Relaxed structures from a DFT study of Ru on Al's site in MgAl2O4 (Fd-3m)

They can include metastable forms and reference structures, such as a clean host or a free molecule. Learned potentials proposed many of the starting structures, and made any amorphous part.

A periodic cell (Al23Mg12O48Ru, charge -1), relaxed in r2SCAN with forces of up to 0.25 eV/Å left:
84
Lattice="-8.0847 -4.0424 4.0424 -4.0424 4.0424 8.0847 -4.0424 8.0847 -4.0424" pbc="T T T"
Al -4.005 6.098 -1.987
Al -6.064 8.081 -2.01
O -5.942 6.177 -1.911
O -9.952 3.962 -0.13
O -4.164 6.202 -0.067
O -5.979 7.975 -0.098
Al -2.017 2.024 -0.004
Al -8.054 4.042 -0.029
Al -6.061 6.064 -0.001
O -3.93 1.909 0.109
O -6.144 4.153 0.098
O -7.958 5.925 0.067
Mg -7.08 1.015 1.012
Mg -11.145 4.996 0.98
Mg -7.086 9.093 1.036
O -3.935 0.11 1.912
O -2.136 1.909 1.911
O -7.953 4.123 1.869
O -6.18 5.95 1.91
O -8.279 7.886 1.926
O -10.16 1.971 1.964
Al -4.04 2.022 2.021
Al -6.058 4.046 2.01
Al -8.118 6.03 1.986
Al -10.074 0.043 2.05
O -5.945 2.133 2.131
O -4.145 3.934 2.13
O -10.047 6.114 2.078
O -8.162 -0.112 2.157
O -12.254 3.962 2.173
Mg -5.052 -1.015 3.039
Mg -5.076 7.076 3.045
Mg -9.063 3.089 3.061
O -8.277 5.964 3.847
O -10.201 7.887 3.846
O -8.197 -1.93 3.928
O -4.151 2.134 3.934
O -5.948 3.933 3.931
O -9.967 -0.112 3.963
Al -8.083 0 4.042
Al -6.064 2.018 4.046
Al -4.039 4.042 4.041
Al -10.139 6.03 4.007
Ru -8.086 8.083 4.044
O -6.198 0.112 4.121
Al -12.153 4.043 4.07
O -7.968 1.93 4.156
O -10.256 4.123 4.172
O -12.058 5.925 4.167
O -5.967 8.283 4.238
O -7.888 10.205 4.237
Mg -11.113 1.015 5.045
Mg -7.078 5.067 5.047
Mg -11.09 9.093 5.039
O -8.004 0.112 5.926
O -10.214 5.95 5.945
Al -6.091 -0.043 6.034
O -6.17 1.901 5.955
O -12.027 4.153 5.98
O -3.929 4.152 5.95
Al -8.079 2.018 6.061
Al -10.115 4.046 6.066
Al -12.125 6.064 6.063
O -12.223 7.974 6.146
Al -14.135 8.081 6.061
O -9.993 2.133 6.18
O -8.194 3.933 6.177
O -14.036 6.177 6.182
O -5.953 6.184 6.171
O -7.887 8.283 6.159
Mg -9.08 7.077 7.049
Mg -9.086 -1.015 7.072
Mg -5.046 3.017 7.079
O -8.191 2.134 7.974
O -9.995 3.933 7.979
O -12.192 6.202 7.96
Al -10.104 2.021 8.085
Al -8.083 4.043 8.086
Al -14.111 6.098 8.12
O -10.213 0.109 8.19
O -12.017 1.909 8.195
O -6.175 4.152 8.196
O -10.214 1.909 9.989
Al -12.129 2.024 10.108

A periodic cell (Al23Mg12O48Ru, charge +1, atomic moments summing to 1.9 μB), relaxed in r2SCAN with forces of up to 0.42 eV/Å left:
84
Lattice="-8.0847 -4.0424 4.0424 -4.0424 4.0424 8.0847 -4.0424 8.0847 -4.0424" pbc="T T T"
Al -4.019 6.124 -1.972
O -5.927 6.168 -1.92
O -9.98 3.947 -0.109
O -4.151 6.175 -0.091
O -5.959 7.967 -0.11
Al -2.021 2.021 0.004
Al -8.067 4.045 -0.014
Al -6.061 6.064 0
O -3.928 1.914 0.107
O -6.165 4.161 0.109
O -7.972 5.951 0.09
Mg -7.055 1.011 1.012
Mg -11.129 5.051 0.994
Mg -7.049 9.118 0.99
O -3.928 0.106 1.909
O -10.202 1.917 1.926
O -2.134 1.911 1.911
O -7.972 4.135 1.9
O -6.196 5.958 1.92
Al -2.025 0.006 2.019
Al -4.04 2.02 2.02
Al -6.056 4.036 2.022
Al -8.104 6.005 1.971
O -8.171 -0.103 2.138
Al -10.042 0.017 2.062
O -5.946 2.132 2.132
O -4.153 3.934 2.135
O -12.236 3.95 2.142
O -10.005 6.167 2.116
O -8.216 7.949 2.075
Mg -5.055 -1.009 3.018
Mg -9.078 3.032 3.048
Mg -5.021 7.051 3.014
O -8.2 -1.909 3.926
O -9.992 -0.102 3.937
O -4.152 2.129 3.934
O -5.952 3.93 3.934
O -8.238 6.091 3.9
O -10.109 7.93 3.904
Al -8.083 0 4.041
Al -6.06 2.021 4.039
Al -4.039 4.042 4.044
Al -10.165 6.013 4.025
Ru -8.08 8.089 4.04
O -6.174 0.102 4.147
Al -12.141 4.04 4.057
O -7.965 1.908 4.159
O -10.228 4.136 4.151
O -12.047 5.942 4.153
O -6.055 8.237 4.181
O -7.929 10.081 4.184
Mg -11.111 1.008 5.068
Mg -7.053 5.036 5.068
Mg -11.144 9.119 5.07
O -7.993 0.104 5.945
O -10.207 5.953 5.933
Al -6.122 -0.017 6.022
O -6.165 1.888 5.96
O -12.016 4.157 5.957
O -3.933 4.153 5.958
O -7.95 8.22 6.009
Al -8.088 2.022 6.066
Al -10.104 4.035 6.067
Al -12.125 6.063 6.063
O -9.994 2.131 6.177
O -8.191 3.933 6.17
O -14.042 6.174 6.193
O -5.959 6.197 6.167
O -12.234 7.97 6.17
Mg -9.11 -1.01 7.072
Mg -5.071 3.048 7.058
Mg -9.117 7.052 7.095
O -8.194 2.135 7.971
O -9.99 3.935 7.971
O -12.204 6.185 7.973
Al -10.104 2.021 8.085
Al -8.083 4.044 8.085
Al -14.087 6.113 8.102
O -10.217 0.107 8.198
O -12.014 1.908 8.199
O -6.17 4.155 8.192
O -10.213 1.911 9.993
Al -10.104 0.008 10.101
Al -12.12 2.021 10.104

A periodic cell (Al23Mg12O48Ru, charge +3), relaxed in r2SCAN with forces of up to 0.18 eV/Å left:
84
Lattice="-8.0847 -4.0424 4.0424 -4.0424 4.0424 8.0847 -4.0424 8.0847 -4.0424" pbc="T T T"
Al -4.047 6.143 -1.945
O -5.919 6.164 -1.922
O -9.992 3.949 -0.094
O -4.143 6.17 -0.092
O -5.947 7.961 -0.116
Al -2.021 2.019 0.018
Al -8.068 4.043 -0.015
Al -6.062 6.064 0
O -3.92 1.911 0.11
O -6.176 4.166 0.116
O -7.98 5.958 0.092
Mg -7.027 9.144 0.948
Mg -7.042 1.001 1.012
Mg -11.122 5.087 1.003
O -3.92 0.105 1.905
O -10.25 1.867 1.874
O -2.13 1.913 1.915
O -7.989 4.135 1.909
Al -8.077 5.983 1.945
O -6.204 5.963 1.923
Al -2.027 0.02 2.011
Al -4.04 2.021 2.021
Al -6.053 4.022 2.031
O -8.185 -0.096 2.125
Al -10.028 -0.014 2.099
O -5.95 2.129 2.127
O -12.218 3.949 2.134
O -4.16 3.937 2.137
O -8.179 7.977 2.117
O -9.958 6.219 2.168
Mg -5.052 -1.001 3.001
Mg -9.086 2.997 3.039
Mg -4.987 7.026 2.987
O -8.199 -1.893 3.925
O -9.999 -0.097 3.941
O -4.16 2.131 3.932
O -5.958 3.927 3.935
O -8.193 6.15 3.929
O -10.006 7.979 3.945
Al -8.082 0 4.042
Al -6.059 2.023 4.024
Al -4.039 4.042 4.041
Al -10.181 5.983 4.048
Ru -8.084 8.085 4.043
O -6.165 0.097 4.143
Al -12.14 4.042 4.057
O -10.216 4.136 4.136
O -12.033 5.958 4.145
O -6.16 8.191 4.138
O -7.965 1.893 4.159
O -7.974 10.02 4.154
Mg -11.113 1.001 5.083
Mg -7.03 5.007 5.095
Mg -11.177 9.144 5.098
O -12.008 4.166 5.949
O -10.203 5.964 5.92
Al -6.14 0.014 5.985
O -7.982 0.097 5.959
O -6.162 1.878 5.962
O -3.933 4.158 5.959
O -7.986 8.193 5.969
Al -8.1 2.023 6.066
Al -10.093 4.022 6.072
Al -12.125 6.064 6.063
O -9.998 2.129 6.174
O -8.19 3.927 6.167
O -14.048 6.164 6.206
O -5.961 6.207 6.164
O -12.241 7.961 6.178
Mg -5.094 3.079 7.031
Mg -9.123 -1.001 7.073
Mg -9.138 7.025 7.137
O -8.193 2.131 7.964
O -9.988 3.938 7.965
O -12.218 6.169 7.981
Al -10.103 2.021 8.084
Al -8.083 4.042 8.085
Al -14.07 6.144 8.079
O -10.22 0.105 8.204
O -12.014 1.912 8.205
O -6.165 4.158 8.192
O -10.21 1.914 9.994
Al -10.114 0.021 10.097
Al -12.107 2.02 10.103

A periodic cell (Al23Mg12O48Ru, charge -3), relaxed in r2SCAN with forces of up to 0.23 eV/Å left:
84
Lattice="-8.0847 -4.0424 4.0424 -4.0424 4.0424 8.0847 -4.0424 8.0847 -4.0424" pbc="T T T"
Al -3.977 6.198 -1.987
Al -6.084 8.106 -1.973
O -5.941 6.225 -1.915
O -9.798 4.074 -0.214
Al -7.972 4.042 -0.112
Al -2.019 2.024 -0.014
O -6.07 4.149 0.027
O -7.91 5.916 0.038
Al -6.061 6.065 0
O -4.214 6.216 -0.033
O -6.056 7.98 -0.028
O -3.937 1.919 0.09
Mg -11.22 4.785 0.904
Mg -7.096 1.041 1.002
Mg -7.149 9.077 1.151
O -7.869 4.012 1.716
O -3.947 0.116 1.912
O -2.16 1.929 1.911
O -6.185 5.905 1.917
O -8.316 7.767 1.92
Al -4.04 2.023 2.019
O -10.081 2.062 2.036
Al -6.039 4.024 1.974
Al -8.151 5.927 1.981
O -10.123 6.024 1.998
Al -10.144 7.955 1.982
Al -10.063 0.13 2.062
O -5.921 2.115 2.13
O -4.133 3.929 2.127
O -8.151 -0.106 2.161
O -12.339 4.073 2.324
Mg -5.043 -1.042 3.054
Mg -8.987 3.298 3.136
Mg -5.191 7.091 3.108
O -8.44 5.318 3.679
O -10.231 7.761 3.804
O -8.2 -1.941 3.922
O -4.144 2.123 3.95
O -5.936 3.927 3.933
O -9.957 -0.106 3.972
Al -8.08 0 4.041
Al -4.045 4.042 4.047
Al -10.141 5.926 3.975
O -6.2 0.106 4.113
Al -6.06 2.021 4.055
Ru -8.101 8.092 4.062
O -7.961 1.941 4.16
Al -12.236 4.042 4.152
O -12.091 5.911 4.215
O -10.407 4.012 4.254
O -5.956 8.401 4.277
O -7.72 10.86 4.401
Mg -11.122 1.039 5.023
Mg -7.119 5.137 5.008
Mg -10.969 9.077 4.978
O -8.012 0.107 5.919
O -3.93 4.158 5.936
O -10.212 5.901 5.943
O -6.166 1.879 5.956
Al -14.099 8.103 6.042
Al -8.068 2.019 6.062
Al -10.151 4.022 6.084
O -12.097 4.146 6.055
Al -12.126 6.061 6.063
O -12.153 7.976 6.07
O -9.994 2.114 6.202
O -8.192 3.926 6.188
O -14.044 6.221 6.187
O -5.953 6.206 6.17
O -7.841 8.408 6.195
Mg -9.019 7.092 6.926
Mg -9.065 -1.04 7.081
Mg -5.006 2.952 7.12
O -12.162 6.211 7.912
O -8.173 2.123 7.98
O -9.996 3.926 7.991
Al -10.102 2.02 8.083
Al -8.077 4.042 8.078
O -10.211 0.114 8.178
O -12.032 1.918 8.188
O -6.187 4.16 8.195
Al -14.107 6.199 8.155
O -10.213 1.927 9.964
Al -12.138 2.022 10.105

A periodic cell (Al23Mg12O48Ru, charge -2, atomic moments summing to 1 μB), relaxed in r2SCAN with forces of up to 0.24 eV/Å left:
84
Lattice="-8.0847 -4.0424 4.0424 -4.0424 4.0424 8.0847 -4.0424 8.0847 -4.0424" pbc="T T T"
Al -3.981 6.155 -1.977
Al -6.074 8.092 -1.993
O -5.941 6.2 -1.913
O -9.874 4.018 -0.17
Al -8.012 4.042 -0.07
O -6.017 7.976 -0.065
Al -2.021 2.026 -0.009
O -7.933 5.915 0.046
Al -6.061 6.064 0
O -4.189 6.212 -0.047
O -3.934 1.915 0.099
O -6.106 4.151 0.066
Mg -11.188 4.89 0.937
Mg -7.09 1.027 1.008
Mg -7.117 9.082 1.096
O -7.913 4.068 1.792
O -3.943 0.113 1.913
O -2.147 1.918 1.911
O -6.182 5.927 1.913
O -8.304 7.813 1.896
O -10.11 2.024 2.015
Al -4.04 2.021 2.021
Al -6.048 4.035 1.993
Al -8.142 5.972 1.976
O -10.098 6.06 2.027
Al -10.139 7.991 1.985
Al -10.069 0.093 2.056
O -5.933 2.124 2.131
O -4.138 3.93 2.13
O -8.156 -0.111 2.163
O -12.295 4.018 2.251
Mg -5.048 -1.027 3.05
Mg -9.021 3.193 3.105
Mg -5.135 7.088 3.077
O -8.361 5.651 3.763
O -10.229 7.813 3.821
O -8.203 -1.939 3.921
O -4.146 2.128 3.943
O -5.94 3.926 3.933
O -9.962 -0.111 3.969
Al -8.083 0 4.042
Al -4.04 4.042 4.042
Al -10.148 5.972 3.983
Ru -8.082 8.087 4.039
O -6.204 0.111 4.115
Al -6.06 2.016 4.051
Al -12.196 4.043 4.113
O -7.962 1.939 4.163
O -10.333 4.067 4.212
O -12.079 5.915 4.192
O -5.938 8.357 4.262
O -7.803 10.523 4.322
Mg -11.117 1.027 5.035
Mg -7.088 5.081 5.037
Mg -11.029 9.082 5.008
O -8.01 0.11 5.921
O -3.931 4.158 5.942
O -10.211 5.927 5.942
O -6.166 1.884 5.959
O -12.059 4.151 6.019
Al -8.074 2.016 6.065
Al -10.132 4.035 6.076
Al -12.125 6.064 6.063
O -12.19 7.977 6.108
Al -14.118 8.092 6.051
O -9.994 2.124 6.192
O -8.192 3.926 6.185
O -14.038 6.2 6.185
O -5.958 6.2 6.166
O -7.862 8.357 6.187
Mg -9.048 7.088 6.989
Mg -9.075 -1.027 7.077
Mg -5.035 3.003 7.09
O -12.171 6.212 7.936
O -8.181 2.128 7.979
O -9.996 3.93 7.987
Al -10.103 2.021 8.084
Al -8.083 4.042 8.085
Al -14.101 6.155 8.144
O -10.212 0.113 8.183
O -12.026 1.914 8.19
O -6.183 4.159 8.194
O -10.213 1.919 9.977
Al -12.134 2.026 10.104

A periodic cell (Al23Mg12O48Ru, atomic moments summing to 1 μB), relaxed in r2SCAN with forces of up to 0.33 eV/Å left:
84
Lattice="-8.0847 -4.0424 4.0424 -4.0424 4.0424 8.0847 -4.0424 8.0847 -4.0424" pbc="T T T"
Al -4.014 6.113 -1.987
Al -6.064 8.087 -2.017
O -5.94 6.177 -1.915
O -9.965 3.96 -0.119
O -4.159 6.189 -0.082
O -5.968 7.973 -0.102
Al -2.021 2.025 -0.002
Al -8.062 4.042 -0.021
Al -6.061 6.063 0
O -3.93 1.91 0.109
O -6.156 4.154 0.102
O -7.964 5.937 0.081
Mg -7.068 1.015 1.01
Mg -11.137 5.028 0.988
Mg -7.068 9.107 1.011
O -3.931 0.108 1.911
O -10.179 1.939 1.946
O -2.135 1.911 1.91
O -7.963 4.124 1.882
O -6.184 5.949 1.914
Al -4.04 2.021 2.021
Al -6.059 4.039 2.016
Al -8.109 6.013 1.985
O -8.232 7.912 2.007
O -8.174 -0.105 2.142
Al -10.065 0.035 2.06
O -5.945 2.13 2.132
O -4.149 3.934 2.131
O -10.029 6.146 2.097
O -12.244 3.96 2.16
Mg -5.051 -1.015 3.028
Mg -5.05 7.061 3.027
Mg -9.07 3.057 3.055
O -8.2 -1.916 3.924
O -4.15 2.131 3.933
O -5.949 3.928 3.934
O -8.258 6 3.867
O -10.118 7.911 3.893
O -9.982 -0.105 3.951
Al -8.082 0 4.042
Al -6.059 2.018 4.044
Al -4.039 4.042 4.041
Al -10.14 6.013 4.016
Ru -8.083 8.095 4.042
O -6.182 0.105 4.133
Al -12.146 4.042 4.063
O -7.965 1.916 4.16
O -10.243 4.124 4.161
O -12.044 5.937 4.161
O -6.046 8.256 4.191
O -7.908 10.174 4.218
Mg -11.115 1.015 5.056
Mg -7.069 5.046 5.056
Mg -11.115 9.107 5.057
O -7.992 0.105 5.942
O -10.21 5.949 5.941
Al -6.1 -0.034 6.024
O -6.163 1.889 5.962
O -12.022 4.154 5.969
O -3.932 4.158 5.95
Al -8.081 2.017 6.066
Al -10.108 4.039 6.066
Al -12.125 6.063 6.063
O -7.933 8.256 6.078
O -9.993 2.13 6.179
O -8.191 3.927 6.176
O -14.039 6.178 6.185
O -5.961 6.196 6.164
O -12.227 7.972 6.158
Mg -9.097 -1.015 7.074
Mg -5.055 3.039 7.07
Mg -9.097 7.062 7.075
O -8.192 2.131 7.974
O -9.994 3.934 7.975
O -12.207 6.189 7.966
Al -10.103 2.021 8.084
Al -8.084 4.042 8.086
Al -14.112 6.113 8.111
O -10.214 0.108 8.194
O -12.016 1.91 8.195
O -6.175 4.158 8.193
O -10.215 1.912 9.99
Al -10.099 0.003 10.103
Al -12.127 2.025 10.104

A periodic cell (Al23Mg12O48Ru, charge +2, atomic moments summing to 2.9 μB), relaxed in r2SCAN with forces of up to 0.17 eV/Å left:
84
Lattice="-8.0847 -4.0424 4.0424 -4.0424 4.0424 8.0847 -4.0424 8.0847 -4.0424" pbc="T T T"
Al -4.03 6.128 -1.953
O -5.918 6.166 -1.92
O -9.991 3.945 -0.1
O -4.145 6.172 -0.09
O -5.95 7.964 -0.114
Al -2.02 2.021 0.011
Al -8.07 4.043 -0.013
Al -6.061 6.063 0
O -3.924 1.912 0.109
O -6.173 4.163 0.113
O -7.977 5.956 0.091
Mg -7.049 1.005 1.014
Mg -11.122 5.073 1.003
Mg -7.033 9.136 0.963
O -3.924 0.106 1.908
O -10.228 1.894 1.897
O -2.131 1.911 1.913
O -7.983 4.14 1.908
O -6.204 5.962 1.919
Al -2.024 0.012 2.015
Al -4.04 2.021 2.021
Al -6.056 4.031 2.027
Al -8.093 5.999 1.954
O -8.183 -0.1 2.128
Al -10.039 0.006 2.086
O -5.949 2.131 2.129
O -12.225 3.945 2.134
O -4.156 3.937 2.135
O -9.98 6.19 2.145
O -8.192 7.973 2.094
Mg -5.054 -1.005 3.008
Mg -9.086 3.012 3.039
Mg -5.004 7.034 2.993
O -8.198 -1.901 3.927
O -9.996 -0.1 3.942
O -4.157 2.131 3.932
O -5.954 3.929 3.935
O -8.195 6.136 3.93
O -10.032 7.973 3.933
Al -8.082 0 4.042
Al -6.061 2.022 4.031
Al -4.038 4.043 4.041
Al -10.171 5.999 4.031
Ru -8.086 8.082 4.042
O -6.169 0.1 4.143
Al -12.138 4.042 4.055
O -10.217 4.141 4.142
O -12.034 5.956 4.147
O -7.967 1.901 4.158
O -6.136 8.197 4.151
O -7.97 10.032 4.155
Mg -11.111 1.004 5.076
Mg -7.035 5.014 5.091
Mg -11.162 9.136 5.092
O -10.205 5.961 5.92
Al -6.126 -0.006 5.999
O -7.982 0.1 5.955
O -6.164 1.879 5.961
O -12.012 4.163 5.952
O -3.933 4.156 5.957
O -7.973 8.197 5.99
Al -8.094 2.022 6.064
Al -10.098 4.031 6.069
Al -12.125 6.064 6.063
O -9.996 2.131 6.175
O -8.19 3.929 6.17
O -14.045 6.165 6.206
O -5.959 6.206 6.166
O -12.238 7.965 6.175
Mg -5.088 3.07 7.037
Mg -9.116 -1.004 7.071
Mg -9.132 7.034 7.121
O -8.192 2.131 7.968
O -9.99 3.937 7.968
O -12.215 6.172 7.979
Al -10.104 2.021 8.084
Al -8.084 4.043 8.086
Al -14.078 6.129 8.095
O -10.217 0.106 8.201
O -12.015 1.912 8.201
O -6.168 4.156 8.192
O -10.212 1.911 9.993
Al -10.11 0.012 10.1
Al -12.114 2.021 10.105

A periodic cell (Al51Mg26O104Ru, charge -1), relaxed in r2SCAN:
182
Lattice="12.1271 4.0424 0 4.0424 0 12.1271 0 -12.1271 4.0424" pbc="T T T"
Mg 9.08 1.013 1.016
O 1.911 -2.121 1.92
O 9.988 -2.131 1.913
O 4.155 0.068 1.867
O 12.234 0.126 1.926
Al 2.023 -4.033 2.03
Al 8.082 -2.021 2.022
Al 6.056 -0.002 2.017
Al 12.122 2.026 2.032
O 3.938 -4.148 2.138
O 6.176 -1.914 2.134
O 7.97 -0.111 2.135
O 10.203 2.125 2.133
Mg 7.079 -5.046 3.04
Mg 3.032 -0.994 3.037
Mg 11.107 -1.003 3.025
O 6.175 -8.196 3.942
O 3.935 -5.952 3.94
O 11.998 -5.96 3.908
O 2.132 -4.15 3.935
O 10.199 -4.154 3.91
O 7.972 -1.91 3.934
O 6.167 -0.107 3.935
O 11.995 2.118 3.94
Al 8.081 -8.088 4.048
Al 2.016 -6.068 4.036
Al 10.099 -6.067 4.034
Al 12.105 -4.037 4.014
Al 6.059 -2.016 4.044
Al 8.074 0.001 4.047
Al 10.087 2.016 4.043
O 4.155 -10.26 4.109
O 1.867 -7.972 4.107
Al 4.043 -4.042 4.05
O 12.228 -2.117 4.138
O 9.992 -7.981 4.152
O 8.194 -6.177 4.151
O 5.955 -3.927 4.155
O 4.149 -2.129 4.153
O 1.862 0.068 4.158
O 9.985 0.107 4.152
O 8.181 1.909 4.155
Mg 0.965 -11.159 5.011
Mg 9.106 -3.025 5.045
Mg 5.048 -7.08 5.08
Mg 5.046 1.038 5.051
Mg 13.138 1.012 5.051
O 5.941 -10.225 5.945
O 1.903 -6.187 5.94
O 9.999 -6.177 5.946
O 12.195 -3.93 5.905
Al 3.998 -10.141 6.028
O 3.845 -8.283 5.973
Al 1.985 -8.129 6.026
O 8.187 -7.979 5.955
O 4.152 -3.933 5.957
O 5.953 -2.127 5.952
O 8.192 0.109 5.957
O 9.994 1.904 5.955
O 2.07 -10.057 6.113
Al 10.092 -8.089 6.068
Al 8.089 -6.059 6.067
Al 6.07 -4.039 6.069
Al 4.042 -2.021 6.064
Al 12.128 -2.025 6.054
Al 10.106 0 6.064
Al 14.141 4.039 6.058
O 11.994 -8.206 6.176
O 6.184 -5.945 6.185
O 7.987 -4.144 6.157
O 2.131 -1.916 6.175
O 10.218 -1.904 6.171
O 3.932 -0.11 6.17
O 12.019 -0.109 6.169
Mg 7.045 -9.09 7.083
Mg 3.038 -5.08 7.076
Mg 11.13 -5.057 7.068
Mg 7.074 -1.012 7.075
O 3.844 -10.197 7.888
O 1.931 -8.283 7.885
Al 1.984 -10.142 8.042
O 10.19 -8.207 7.981
O 8.018 -5.911 7.969
O 6.222 -4.112 7.969
O 3.935 -1.914 7.974
O 12.031 -1.909 7.972
O 10.226 -0.107 7.975
Ru 4.043 -8.084 8.085
Al 12.098 -8.104 8.096
Al 6.1 -6.028 8.128
Al 8.114 -4.023 8.073
Al 10.124 -2.016 8.083
Al 4.041 0 8.077
Al 12.138 -0.002 8.08
Al 14.152 2.016 8.083
O 12.193 -6.217 8.2
O 10.021 -3.921 8.188
O 8.216 -2.118 8.187
O 5.952 0.108 8.192
O 14.045 0.107 8.192
O 12.24 1.91 8.193
O 6.154 -7.887 8.284
O 4.24 -5.972 8.282
Mg 9.082 -7.07 9.101
Mg 5.052 -3.049 9.09
Mg 13.168 -3.037 9.087
Mg 9.104 1.003 9.102
O 12.224 -7.983 10.012
O 14.027 -6.183 9.985
O 8.218 -3.921 9.993
O 10.009 -2.125 9.993
O 4.147 0.105 9.989
O 12.243 0.111 9.992
O 14.035 1.914 9.993
Al 8.083 -10.101 10.116
Al 6.099 -8.04 10.143
O 6.015 -6.112 10.057
Al 12.122 -6.068 10.102
Al 4.087 -6.028 10.141
Al 10.119 -4.039 10.101
Al 8.09 -2.026 10.095
Al 6.061 -0.01 10.097
Al 14.156 0.003 10.11
Al 12.129 2.021 10.105
O 6.181 -9.983 10.229
O 4.24 -7.887 10.197
O 10.212 -5.951 10.223
O 12.025 -4.149 10.214
O 6.173 -1.922 10.207
O 14.271 -1.902 10.224
O 7.977 -0.126 10.201
O 10.223 2.131 10.214
O 8.017 -8.197 10.265
O 3.93 -4.11 10.26
Mg 3.037 -9.09 11.089
Mg 11.106 -9.103 11.124
Mg 11.132 -1.013 11.111
Mg 15.155 3.027 11.112
Mg 7.12 -5.01 11.159
O 7.984 -10.01 12.031
O 14.257 -8.2 12.014
O 12.018 -5.951 12.018
O 10.219 -4.146 12.018
O 7.979 -1.927 12.003
O 6.17 -0.127 12
O 14.243 -0.099 12.026
O 12.015 2.13 12.016
Al 6.068 -10.102 12.133
O 6.217 -8.198 12.062
Al 10.113 -6.061 12.135
O 3.929 -5.909 12.06
Al 4.036 -4.021 12.149
Al 12.13 -4.04 12.121
Al 6.064 -2.021 12.127
Al 14.154 -2.014 12.129
Al 8.092 -0.021 12.106
Al 10.1 2.014 12.125
O 4.149 -10.218 12.229
Al 8.106 -8.09 12.155
O 14.037 -3.932 12.228
O 12.239 -2.13 12.238
O 10.011 0.1 12.228
O 10.012 -7.974 12.259
O 8.213 -6.167 12.261
O 5.958 -3.916 12.254
O 4.149 -2.115 12.251
Mg 5.056 -7.071 13.128
Mg 13.133 -7.081 13.129
Mg 9.099 -3.028 13.142
O 5.949 -10.226 14.042
O 12.233 -3.932 14.032
Al 4.035 -10.108 14.134
O 8.208 -7.975 14.062
O 10.007 -6.169 14.051
Al 14.142 -4.046 14.132
O 3.919 -8.194 14.235
Al 10.112 -8.081 14.164
Al 8.091 -6.062 14.163
O 14.247 -5.959 14.245
O 12.021 -8.195 14.264
O 6.177 -5.944 14.254
Mg 7.07 -9.099 15.168
